{"compound": "trigonal Sn4C3Ge", "space_group": "P3m1", "system": "(11-20)-oriented surface, 7.5 Å thin film", "method": "PBE", "surface energy per unit area [J/m2]": 0.80}
{"compound": "rhombohedral CrFeO3", "space_group": "R32", "system": "V_Fe^0, supercell size: 40 atoms", "method": "PBE", "computed E_gap (HOMO-LUMO) [eV]": 0.000}
{"compound": "rhombohedral Pb4S3Se", "space_group": "R-3m", "system": "(10-10)-oriented surface, 3.7 Å thin film", "method": "PBE", "ionization potential [eV]": 4.57}
{"compound": "monoclinic Mo3Ag2", "space_group": "C2/m", "system": "(100)-oriented surface, 6.8 Å thin film", "method": "rev-vdW-DF2", "remark": "doubtful: it includes the strain energy of another functional's geometry", "surface energy per unit area [J/m2]": 2.99}
{"compound": "orthorhombic NaScSe2O6", "space_group": "Pnma", "method": "r2SCAN", "computed widest DOS gap near the Fermi level E_F [eV]": 4.281, "computed E_gap (HOMO-LUMO) [eV]": 4.281, "experiment": "optical gap 5.5 eV (298 K, UV-vis diffuse reflectance)"}
{"compound": "monoclinic GaAlN2", "space_group": "Cm", "system": "V_N^0 (site 2 of 6), supercell size: 24 atoms", "method": "PBEsol", "remark": "doubtful", "total magnetic moment per cell [μ_B]": 0.290, "largest single-site spin moment (m_max) [μ_B]": 0.039}
{"compound": "Ge4Si3C", "space_group": "R3m", "system": "(11-20) surface, 9.4 Å film", "method": "PBEsol", "surface energy per unit area [J/m2]": 0.70}
{"compound": "1T-hafnium disulfide", "system": "ultrathin sheet, layer count 3", "method": "PBE0@PBE", "computed minimum direct band gap [eV]": 3.625}